DFT results

formula	space group	system	functional	remark	result	experiment
ZnSr<sub>2</sub>O<sub>2</sub>Br<sub>2</sub>	I4/mmm, #139	-	DD-RSH-CAM with spin-orbit coupling	-	calculated band gap 5.07 eV	-
MnSr<sub>2</sub>SbO<sub>6</sub>	I4/m, #87	-	r2SCAN+U+rVV10	-	formation energy -2.56 eV per atom	-
MnFeO(PO4)	C2/c	-	r2SCAN	-	density 4.06 g/cm³; energy above competing phases 23 meV/atom; cohesive energy 5.30 eV/atom; states at Fermi level 0.08 per eV per atom	-
ReLaBa<sub>2</sub>O<sub>6</sub>	P-1, #2	-	r2SCAN	-	largest atomic moment 0.85 μB; magnetisation 0.00 T; size of the spin polarisation at Fermi level 0.0 %; lead of parallel spins over the best other order -24 meV per magnetic atom	-
rock-salt europium monoxide	-	-	PBE	-	largest atomic moment 6.58 μB; magnetisation 2.50 T; size of the spin polarisation at Fermi level 83 %; lead of parallel spins over the best other order 18 meV per magnetic atom	ordered moment = 6.9 μB (rock salt, for Eu), saturation magnetisation = 2.36 T (extrapolated to 0 K)
Hf<sub>2</sub>LaTlS<sub>6</sub>	Pmc2<sub>1</sub>, #26	-	r2SCAN+rVV10	-	volume 23.2 Å³ per atom	-
PbNaCs<sub>2</sub>F<sub>6</sub>	Fm-3m, #225	-	r2SCAN+U	-	calculated least direct gap 0.66 eV	-
lutetium oxyhydroxide	R3m, #160	-	r2SCAN+D4	-	net magnetic moment 0.00 μB per atom	-
CuPtSbSe3	P21	-	r2SCAN	-	net magnetic moment 0.00 μB per atom	-
ordered inverse spinel magnesium orthotitanate	-	-	DD-r2SCANH	-	calculated band gap 6.45 eV	-
InZrAg<sub>2</sub>	Fm-3m, #225	-	r2SCAN	-	net magnetic moment 0.00 μB per atom	-
PdGd	Cmcm, #63	-	r2SCAN	-	density 9.58 g/cm³; energy above competing phases -63 meV/atom; cohesive energy 4.91 eV/atom; states at Fermi level 0.66 per eV per atom	-
α-B2O3	P3121	-	HSE06	-	calculated least direct gap 8.77 eV	-
Fe<sub>2</sub>MnTl<sub>2</sub>S<sub>5</sub>	Imm2, #44	-	r2SCAN linear response, mean field	-	mean-field Néel temperature by linear response 1418 K	-
MoMnSm<sub>2</sub>O<sub>6</sub>	P2<sub>1</sub>/c, #14	-	r2SCAN+U	4f moments left out; the magnetic order is undecided	net magnetic moment 0.00 μB per atom	-
rubidium dihydrogen phosphate	P2/m, #10	-	r2SCAN	-	volume 9.9 Å³ per atom	RbH2PO4 (Fdd2): volume = 13.04 Å³/atom (diffraction)
MgCu<sub>2</sub>O<sub>4</sub>	R-3m, #166	-	r2SCAN	-	net magnetic moment 0.00 μB per atom	-
MoFe<sub>7</sub>O<sub>12</sub>	P1, #1	-	r2SCAN+U	-	formation energy -1.67 eV per atom	-
Ni<sub>2</sub>FeO<sub>5</sub>B ludwigite	-	-	r2SCAN	-	formation energy -1.73 eV per atom	-
LaThTaO6	Cmc21	-	r2SCAN	-	volume 14.2 Å³ per atom	-
LiRhB	Fddd	-	r2SCAN	-	net magnetic moment 0.00 μB per atom	-
Sn<sub>6</sub>MoLi<sub>2</sub>	I4/m, #87	-	r2SCAN	-	density 6.91 g/cm³; energy above competing phases 116 meV/atom; cohesive energy 3.18 eV/atom; states at Fermi level 0.56 per eV per atom	-
cubic dicalcium silicide	-	-	PBEsol	-	density 2.02 g/cm³	Ca2Si (PbCl2 type, Pnma): density = 2.17 g/cm³
AgKC<sub>2</sub>	P4/mmm, #123	-	r2SCAN	-	bulk modulus 32 GPa	-
LaKTe<sub>4</sub>	P4/nbm, #125	-	r2SCAN+rVV10	-	mass that the first step takes up as O2 0.7 %	-
CoNi<sub>3</sub>TlO<sub>8</sub>	R-3m, #166	-	r2SCAN+rVV10	-	volume 13.6 Å³ per atom	-
Fe<sub>4</sub>Rb<sub>4</sub>O<sub>7</sub>Cl<sub>2</sub>	P-3, #147	-	PBE	-	largest atomic moment 3.16 μB; magnetisation 0.00 T; lead of parallel spins over the best other order -651 meV per magnetic atom	-
NiCo2O6	C2/m	-	r2SCAN+U	-	density 4.84 g/cm³; energy above competing phases 168 meV/atom	-
CuCs<sub>2</sub>O<sub>2</sub>	I4/mmm, #139	-	HSE06	-	volume 26.9 Å³ per atom	volume = 23.03 Å³/atom (diffraction)
CrCaF<sub>6</sub>	R-3, #148	element: Li	r2SCAN+U	-	mean binding energy of Li in the voids 5.08 eV per atom; mean voltage on filling with Li 5.08 V; swelling on filling with Li 1.0 %; Li atoms taken up per formula unit 1; energy above rivals once filled with Li 37 meV per atom	-
Ni<sub>2</sub>La<sub>3</sub>Si<sub>2</sub>B<sub>12</sub>	I4/mmm, #139	-	r2SCAN	-	bulk modulus 164 GPa	-
sodium tetrafluoroborate	I-4, #82	-	r2SCAN	-	formation energy -3.13 eV per atom	NaBF4 (Cmcm): formation enthalpy = -1843.5 kJ/mol (298 K)